{"formula": "ordered LiMg0.5Zn0.5As", "sg": "I-42d", "xc": "G0W0 with spin-orbit coupling", "computed band gap [eV]": 2.07}
{"formula": "HfIn7Ge7BO28", "sg": "P1", "case": "spin-restricted", "xc": "r²SCAN", "volume [Å³/atom]": 12.5}
{"formula": "(10-10) Rh3SbTe2 surface", "sg": "P6_3/mmc", "xc": "RPBE", "adsorption energy of H by RPBE [eV]": -0.25}
{"formula": "LiNaCsSb", "sg": "P-3m1", "xc": "r2SCAN+rVV10", "shear modulus [GPa]": 11, "Young's modulus [GPa]": 26}
{"formula": "MgRu3Si4", "sg": "P-1", "xc": "r2SCAN+rVV10", "bulk modulus [GPa]": 198}
{"formula": "Cr9Si2O15(CH3)2(BO3)", "sg": "P3", "case": "(0001) slab", "xc": "r2SCAN+U+rVV10", "surface energy [J/m2]": 0.04}
{"formula": "ordered AlSb0.375As0.625", "sg": "P-42m", "case": "neutral Vac_{Al} defect", "xc": "r2SCAN+rVV10", "change of the net moment by a vacancy [μB]": 0.00}
{"formula": "GeSi2O6", "sg": "C2/c", "xc": "r²SCAN", "shear modulus [GPa]": 32, "Young's modulus [GPa]": 69}
{"formula": "Co2La2SrO6", "sg": "C2/m", "xc": "r2SCAN+U", "bulk modulus [GPa]": 103}
{"formula": "Ti2CrO5", "sg": "P-1", "xc": "r2SCAN+U", "computed least direct gap [eV]": 0.84}
{"formula": "AuCu16Y7O32", "sg": "P1", "xc": "HSE", "remark": "the magnetic order is undecided", "largest atomic moment [μB]": 0.71, "magnetisation [T]": 0.08}
{"formula": "Sr6Te2O13", "sg": "P1", "xc": "HSE", "computed band gap [eV]": 4.26}
{"formula": "AlReSi", "sg": "I4mm", "xc": "GGA-PBEsol", "bulk modulus [GPa]": 220}
{"formula": "α-tin monosulfide", "xc": "r2SCAN+rVV10", "formation energy [eV/atom]": -0.49, "measured": "formation enthalpy = -100 kJ/mol"}
{"formula": "W7Sr16SeO40", "sg": "Pm", "xc": "r2SCANh", "net magnetic moment [μB/atom]": 0.00}
{"formula": "Ru(CO)2(CN)2", "sg": "R-3m", "xc": "r²SCAN", "volume [Å³/atom]": 20.4}
{"formula": "BaPbSi3O9", "sg": "P-6c2", "xc": "HSE", "computed band gap [eV]": 4.21}
{"formula": "(100) HgRb2H4 surface", "sg": "P2_1/m", "xc": "r²SCAN", "surface energy [J/m2]": 0.16}
{"formula": "Zr18Na8N27", "sg": "P-3m1", "case": "H_{i} defect", "xc": "r²SCAN", "binding energy of one added H atom [eV]": 1.83, "volume that one added H atom takes up [Å³]": -0.8, "change of the cell's net moment with one H atom added [μB]": 0.00}
{"formula": "BaCu2SnS4 (CBTS)", "sg": "I222", "xc": "r²SCAN", "shear modulus [GPa]": 13, "Young's modulus [GPa]": 34}
{"formula": "BiSb4Te2", "sg": "R-3m", "case": "face: (0 0 1)", "xc": "r2SCAN+D4", "share of the equilibrium shape on {001} [%]": 15}
{"formula": "ZnGa17N18", "sg": "Cm", "xc": "r²SCAN", "remark": "the magnetic order is undecided", "largest atomic moment [μB]": 0.24, "magnetisation [T]": 0.00, "size of the spin polarisation at Fermi level [%]": 0.00, "lead of parallel spins over the best other order [meV per magnetic atom]": -2}
{"formula": "TlZnO(AsO4)", "sg": "Pnnm", "xc": "r²SCAN", "shear modulus [GPa]": 25, "Young's modulus [GPa]": 67}
{"formula": "Ba2FeTaO6", "sg": "P4/mmm", "xc": "r2SCAN+U", "shear modulus [GPa]": 102, "Young's modulus [GPa]": 254}
{"formula": "La3NTe", "sg": "Cmcm", "xc": "r2SCAN+rVV10", "bulk modulus [GPa]": 71}
{"formula": "SnRhBr5", "sg": "P2_1", "xc": "HSE", "computed band gap [eV]": 2.78}
{"formula": "Ru3Cr", "sg": "P6_3/mmc", "xc": "r²SCAN", "net magnetic moment [μB/atom]": 0.20}
{"formula": "Cu(NO3)2 (copper(II) nitrate)", "sg": "Cmc2_1", "xc": "r2SCAN+U+rVV10", "volume [Å³/atom]": 12.6, "measured": "Cu(NO3)2 (Pmn21): volume = 12.92 Å³/atom (diffraction)"}
{"formula": "W3Te2Se4", "sg": "Cmcm", "xc": "r²SCAN", "density [g/cm³]": 8.73, "energy above competing phases [meV/atom]": 21, "cohesive energy [eV/atom]": 4.71}
{"formula": "Co2O3 (cobalt(III) oxide)", "sg": "I4_1/amd", "xc": "r2SCAN+U", "bulk modulus [GPa]": 178}
{"formula": "Al2OsCo", "sg": "Fm-3m", "xc": "r2SCAN, from the Fermi surface", "mean plasma frequency [eV]": 5.33}
{"formula": "NbZr2Ge2", "sg": "Immm", "xc": "r²SCAN", "net magnetic moment [μB/atom]": 0.00}